DFT results

Experiment gives unstrained BP (zinc blende, F-43m) a highest zone-centre phonon of 794 cm⁻¹ (300 K, Raman scattering). With WC, we obtain for wurtzite boron phosphide (space group P6₃mc, No. 186) (+2.25% equibiaxial strain in (112̄0), other strain components zero) (remark: without LO-TO splitting) a top optical phonon of 795 cm-1.

With LDA, we obtain for WRu₂Li (space group Fm3̄m, No. 225) a volume of 13.0 Å³/atom.

With LDA, we obtain for ScSnTe (space group P4/nmm, No. 129) (pressure: 2 GPa) (remark: without LO-TO splitting) a top optical phonon of 214 cm-1.

As measured, BaO (Fm-3m) has a static permittivity of 34 (298 K). Calculations on B1 barium oxide with PBEsol (remark: doubtful: two programs disagree under PBEsol) yield a static permittivity of 112.4.

Calculations on GaAl₄N₂P₃ (space group I4̄m2, No. 119) with PBEsol yield a shear modulus (Hill average) of 58.63 GPa, a Young's modulus (Hill average) of 150.2 GPa, an elastic constant C11 of 208.6 GPa, an elastic constant C12 of 64.24 GPa, an elastic constant C13 of 90.75 GPa and an elastic constant C33 of 133.6 GPa.

With r2SCAN, we obtain for rock-salt GaAs (space group Fm-3m) a density of states within about 0.2 eV of the Fermi level of 0.529 states/eV per atom, a mean Fermi velocity of 9.389 10⁵ m/s and an energy relative to the zinc blende structure of 416.4 meV/atom.

Calculations on RhNiAl₂ (space group Pmma, No. 51) with SevenNet-l3i5 (machine-learned potential) yield a shear modulus (Hill average) of 40.78 GPa, a Young's modulus (Hill average) of 114.0 GPa, an energy relative to the P4/mmm structure of -21.56 meV/atom, a Poisson's ratio (Hill average) of 0.397, a longitudinal speed of sound in a polycrystal of 5.898 km/s and a transverse speed of sound in a polycrystal of 2.436 km/s.

Calculations on Cs₂Al₂As₂S (space group C2/m, No. 12) (pressure: 2 GPa) with B3LYP yield a computed band gap of 2.76 eV.

With LDA, we obtain for HfPt₂Ga (space group P6₃/mmc, No. 194) ((112̄0) in-plane biaxial strain of +0.75%) a density of states within about 0.2 eV of the Fermi level of 0.437 states/eV per atom.

With HSE06, we obtain for Y2BiO2 (space group I4/mmm) (+1.2% biaxial strain in the (100) plane) (remark: without LO-TO splitting) a top optical phonon of 538 cm-1.

With r2SCAN, we obtain for Ba₂Nb₂O₇ (space group C2/m, No. 12) a density of 4.234 g/cm³, a mean distance to the nearest neighbour of 1.992 Å, a lattice constant a of 8.000 Å, a lattice constant b of 10.50 Å, a lattice constant c of 5.455 Å and a β of the conventional cell of 101.4 °.

Calculations on WPtCu (space group P4/nmm, No. 129) with LDA yield a density of states within about 0.2 eV of the Fermi level of 0.460 states/eV per atom.

With r2SCAN, we obtain for wurtzite beryllium selenide a highest zone-centre vibration of the computed cell of 563.4 cm⁻¹.

Experimentally, H2 (solid, P63/mmc) at ambient pressure has a band gap of 15.0 eV (solid molecular hydrogen). With HSE06+D3, we obtain for hydrogen (space group P6₃/mmc, No. 194) (pressure: 4 GPa) a computed band gap of 8.26 eV.

Calculations on Ga2Al2P3Bi (space group P3m1) with LDA (remark: doubtful: it includes the strain energy of another functional's geometry) yield an energy of formation of -0.31 eV/atom.

Calculations on SrCaAuSb (space group F4̄3m, No. 216) with LDA yield a computed band gap of 0.34 eV.